HISS+SOC run on AuCu2VSe4 (P-42m, tetragonal) finished: computed VBM–CBM gap = 1.69 eV
revPBE0+SOC run on HfGe3Si2N8 (R3m, rhombohedral) finished: computed VBM–CBM gap = 3.70 eV
HSE06 hybrid DFT run on Ga5AlP4Sb2 (Pmm2), +1.5% biaxial strain in the (001) plane, other dimensions held finished: computed VBM–CBM gap = 1.00 eV
HSE06 hybrid DFT run on PNO (P-4, tetragonal) finished: computed VBM–CBM gap = 6.14 eV
HSE06 hybrid DFT run on LiBiTe2 (R-3m, rhombohedral) finished: computed VBM–CBM gap = 1.59 eV
rVV10 run on ZrSnPtTe6 (Cm, monoclinic) finished: computed VBM–CBM gap = 0.00 eV
GGA-PBEsol run on Pd2AgSn (P4/mmm) finished: computed VBM–CBM gap = 0.00 eV
LDA (VWN) run on CoNiMn2 (P4/mmm, tetragonal) finished: computed VBM–CBM gap = 0.00 eV
SCAN0 run on ZnIn2SnN4 (I-4, tetragonal) finished: computed VBM–CBM gap = 1.58 eV
HSE06 hybrid DFT run on KVOBr3Cl (P1, triclinic) finished: computed VBM–CBM gap = 1.98 eV
DFT-LDA run on HgZn2SSe2 (P3m1) (remark: doubtful: the gap is so narrow that the bands may be crossed or inverted) finished: computed VBM–CBM gap = 0.02 eV
evGW@r2SCAN run on Li3BiSe3S (Cm, monoclinic) finished: computed VBM–CBM gap = 2.31 eV
TM run on Mg4Au4GaSn3 (P-43m, cubic) finished: computed VBM–CBM gap = 0.00 eV
HSE06 hybrid DFT run on MoP2 (C2/m), +1.5% biaxial strain in the (001) plane finished: computed VBM–CBM gap = 0.00 eV; vs experiment: unstrained MoP2 (orthorhombic Cmc21): band gap 0 eV (metallic, no gap)
HSE06 hybrid DFT run on Cs3AuBr2 (Immm, orthorhombic) finished: computed VBM–CBM gap = 3.79 eV
MS-PBEl run on CrCdInF6 (P312) finished: computed VBM–CBM gap = 2.82 eV
r2SCAN meta-GGA run on YScCu2Ge2 (P3m1, trigonal), keeping the YScAu2Ge2 lattice finished: computed VBM–CBM gap = 0.00 eV
HSE06 hybrid DFT run on PbS2 (Fd-3m, cubic) finished: computed VBM–CBM gap = 1.15 eV
HSE06 hybrid DFT run on Ti2Nb2N3 (C2/m, monoclinic) finished: computed VBM–CBM gap = 0.00 eV
r2SCAN meta-GGA run on CsRb3Sr2Ca2As4 (Fmm2, orthorhombic), external pressure of 1.5 GPa finished: computed VBM–CBM gap = 1.72 eV
HSE06 hybrid DFT run on half-Heusler TiPtGe, external pressure of 15 GPa finished: computed VBM–CBM gap = 1.76 eV
HSE06 hybrid DFT run on GaB3N4 (P-43m) finished: computed VBM–CBM gap = 5.02 eV
DD-RSH-CAM run on In2GaAlAs3P (Cm, monoclinic), (001) in-plane biaxial strain of -2% finished: computed VBM–CBM gap = 1.37 eV
HSE06 hybrid DFT run on CoAgNi4Ga2 (I4/mmm, tetragonal) finished: computed VBM–CBM gap = 0.00 eV